First-principles data

Q: What does GGA-PBEsol give for the (100) surface plane of orthorhombic Al₃As₂Sb (space group #44) (10.3 Å thick film)?
A: The computed Eg (direct) is 0.870 eV.

Task: estimate the HSE06@PBE result for the (110) surface plane of cubic AlN (space group #216) (7.7 Å thick film).
Answer: computed Eg (direct) 3.974 eV
Experiment gives AlN (F-43m) a smallest direct gap of 5.93 eV (film, spectroscopic ellipsometry).

Q: What does HSE03 give for an isolated sheet of monoclinic PbGeBr₂I₂ (space group #10) (thickness of 2 layers)?
A: The computed Eg (direct) is 2.753 eV.

Q: What does rSCAN give for the (101̄0) surface plane of hexagonal AgCl (space group #186) (3.6 Å thick film)?
A: The computed Eg (direct) is 2.218 eV.
Measurements on bulk AgCl (Fm-3m) find a smallest direct gap of 5.15 eV (single crystal, direct transition at zone centre).